DFT results

Co₄N₅Zn₃ (No. 119) by DFT (r2SCAN) -> theoretical density 6.22 g cm⁻³, decomposition energy ΔE_d (compound minus competing phases) 312 meV/atom, crystal binding energy relative to isolated atoms 3.67 eV per atom, N(E_F) 0.24 per eV per atom
GaLaNi (No. 14) by DFT (r2SCAN) -> cell volume per atom 20.8 A^3/atom [measured: volume = 20.64 Å³/atom (diffraction)]
nickel monophosphide (No. 194) by DFT (r2SCAN) -> magnetization M 0.00 Bohr magnetons per atom
BaO₂TeZr (No. 99), Hᵢ defect by the study of a defect (r²SCAN, against HSE06's band edges) -> E_form (mid-gap Fermi level, growth conditions favoring the defect) 0.96 eV
chalcopyrite As₂GaIn, temperature: 300, bands: hse06, doping: 19 by Boltzmann transport with scattering in proportion to the density of states (r²SCAN's bands fitted to HSE06's, with spin-orbit coupling) -> S (n_e = 10¹⁹ cm⁻³, T = 300 K, τ⁻¹ ∝ DOS) -9 uV/K, Seebeck coefficient α at n_h = 10¹⁹ cm⁻³ and T = 300 K with relaxation time τ ∝ 1/DOS 185 uV/K
GePBr (Pnma), Si on P's site by r²SCAN+rVV10, against HSE06's band edges -> E_C − E_D 1.58 eV, acceptor ionisation energy (E_A − E_V) 1.45 eV, depth of the defect's deepest level from the nearer band edge 1.18 eV, photon energy at the acceptor emission maximum 1.09 eV, classical capture barrier height in the configuration coordinate diagram 0.82 eV
N₂SmZr (No. 166), dilute O impurity by DFT-PBEsol -> E_sol(O_N) -6.27 eV, enthalpy of solution of O substituting for N at the solubility limit 0.16 eV, change in supercell volume on replacing one nitrogen atom with oxygen -1.9 Å3
Cr₆FeMn₅N₁₂ (No. 65) by DFT (r2SCAN) -> ΔE_f -0.67 eV per atom
Na3LiMo6Se8 (P1), neutral Se vacancy by DFT (r2SCAN) -> ΔM_tot per vacancy 0.00 μ_B
As₂Ga₂P₂SnZn (No. 5) by a fit to the RPA's screening (on r²SCAN's bands) -> reciprocal screening length 1.21 Å⁻¹
O₅₆Sc₁₆Si₁₅Sn (No. 167) by DFT (r2SCAN) -> theoretical VBM–CBM gap 4.30 eV
Ca₇O₂₇Ta₈ (No. 160) by hybrid DFT (HSE06) -> theoretical VBM–CBM gap 3.08 eV
CaSnSeS (R3m) by r²SCAN+rVV10 -> theoretical density 4.42 g cm⁻³, decomposition energy ΔE_d (compound minus competing phases) 114 meV/atom, crystal binding energy relative to isolated atoms 4.23 eV per atom
cadmium tin arsenide (No. 160) by r²SCAN+rVV10 -> bulk elastic modulus 55 GPa
Pd3B (C2/m), (001) surface, slab: large by the study of adsorption in BEEF-vdW (on RPBE's structures) -> BEEF-vdW ensemble uncertainty in the H adsorption energy 0.15 eV, BEEF-vdW ensemble uncertainty in the S adsorption energy 0.16 eV, σ_BEEF-vdW(ΔE_ads(H) − ΔE_ads(S)) 0.13 eV
As₂K₂MgZn (No. 115) by HSE06+D3 -> theoretical VBM–CBM gap 1.51 eV
Ag₂AlInTe₄ (No. 82), V_Te defect by the study of a defect in DD-RSH-CAM (with r²SCAN+rVV10's lattice and size correction) -> defect acceptor ionization energy E_A − E_V from DD-RSH-CAM 1.26 eV, DD-RSH-CAM depth of the deepest anion vacancy defect level, measured from the nearer of the VBM and CBM 0.65 eV, depth of the defect donor level below the conduction band edge (DD-RSH-CAM functional) 1.41 eV
Hf₂MgN₄Ti (No. 187) by DFT (r2SCAN) -> cell volume per atom 10.9 A^3/atom
Ni2Sc2O7 (Fd-3m) by r²SCAN+U -> cell volume per atom 9.6 A^3/atom
CaHf₂O₆Sr(112̄0) surface (No. 146) by r²SCAN+rVV10 -> surface energy per unit area 1.63 J m⁻²
Co₂GaGe (No. 225) by DFT (r2SCAN) -> maximum local magnetic moment 0.83 μ_B, saturation magnetic polarisation J_s 0.36 T, magnitude of the spin polarisation of the Fermi-level density of states 27 %, energetic preference for ferromagnetism over the lowest-lying alternative ordering 50 meV per magnetic atom
La₄Nb₆O₁₉ (No. 23) by DFT (r2SCAN) -> cell volume per atom 13.1 A^3/atom
V3B7 (C2/m) by DFT (r2SCAN) -> cell volume per atom 7.7 A^3/atom
As₃Fe₄GeTe₄ (No. 1) by DFT (r2SCAN) -> shear elastic modulus 91 GPa, modulus of elasticity 213 GPa